We ran r2SCAN on Ni3In [Pm-3m] and found that its highest magnetic moment on any atom is 0.36 Bohr magnetons, its Js is 0.21 T, its absolute DOS spin polarization at EF is 65 % and its FM stabilisation energy against the most favourable competing order is 25 meV per magnetic atom.

When La3SnO6 [R-3, no. 148] is calculated with HSE06, the elastic modulus E at the HSE06 level is 110 GPa, the elastic shear modulus μ at the HSE06 level is 41 GPa and the K0 is 117.3 GPa.

We ran HSE06 on YAgBi2S5 [C2/m, no. 12] and found that its formation energy is -0.8 eV atom⁻¹.

When Cd3Te2S [Imm2] is calculated with r²SCAN+rVV10, the atomic volume is 31 Å3/atom.

We ran r2SCAN on Cu3AsSe4 (010) [Pmn2_1, no. 31] and found that its work function φ is 4.9 eV.

We ran r2SCAN on Fe3Co4 (105) [I4/mmm, no. 139] and found that its surface energy γ is 2.8 J/m².

We ran HSE06 on Al2SnO5 [Pnnm, no. 58] and found that its computed bandgap is 4.4 eV.

We ran AFQMC on cohesion (against r²SCAN) on Al2TeSe2 [I4_1md, no. 109] and found that its cohesive energy correction ΔE_coh from AFQMC is 0.08 eV atom⁻¹.

When YPaO4 [I4_1/amd, no. 141] is calculated with r2SCAN, the net magnetic moment μ is 0.0 μB per atom.

When Fe5SiO8 [P21/c] is calculated with r²SCAN+U, the G is 64 GPa and the modulus of elasticity is 171 GPa.

We ran r2SCAN on Sc3CoO [Cmcm, no. 63] (ISPIN = 1) and found that its computed bandgap is 0.0 eV.

We ran r2SCAN on MnCuGa [Imma, no. 74] and found that its K0 is 112 GPa.

When CuAl3P2Se2 [P-4m2] is calculated with AFQMC on cohesion (with the RPA's size correction), the atomisation energy per atom calculated with AFQMC is 4.11 eV atom⁻¹ and the ratio of the correlation contribution to the total cohesive energy is 39 %.

When LiAgI2 [P3m1, no. 156] is calculated with r2SCAN, the G is 5 GPa and the modulus of elasticity is 14 GPa.

We ran the Bethe-Salpeter equation (on r²SCAN's bands, from HSE06's gap) on scheelite-type BaMoO4 [I4_1/a, no. 88] (gap: HSE06) and found that its excitation energy of the lowest bright exciton (using the HSE06 band gap) is 3.77 eV.

We ran r2SCAN on Zr6PtBi2 [P-62m] and found that its formation energy is -0.6 eV atom⁻¹.

When GeAs (C2/m) is measured, the band gap is 0.8 eV (monoclinic layered, single crystal, 77 K, scanning tunnelling spectroscopy). When monoclinic GeAs [C2/m] is calculated with HSE06, the computed bandgap is 0.7 eV.

When Mn3WO6 [R-3] is calculated with the RPA on the spins' coupling (on r²SCAN+U's orbitals), the E_AFM − EFM (RPA) is -14 meV per magnetic atom.

We ran r2SCAN on HfTiC2 [R-3m, no. 166] and found that its formation energy is -1.0 eV atom⁻¹.

We ran r2SCAN on SrCu3Ga2 [Cmmm, no. 65] and found that its K0 is 85 GPa.

We ran r2SCAN on Na2S (10-11) [P6_3/mmc, no. 194] (remark: perhaps lowered by a distortion) and found that its surface energy γ is 0.3 J/m².

We ran r2SCAN on TaCo2B2 [I4/mmm, no. 139] and found that its density is 11.23 g/cm3, its energy above the lowest-energy combination of other phases is 4 meV per atom, its cohesive energy of the solid is 6.46 eV atom⁻¹ and its D(EF) is 0.49 per eV per atom.

When TaMo7 [Immm, no. 71] is calculated with the RPA on formation and cohesion (on r²SCAN's orbitals), the RPA formation energy is -0.07 eV atom⁻¹ and the RPA cohesive energy is 6.62 eV atom⁻¹.

When the (010) surface of BaB4S7 [Pmn21] is calculated with r2SCAN, the surface energy γ is 0.4 J/m².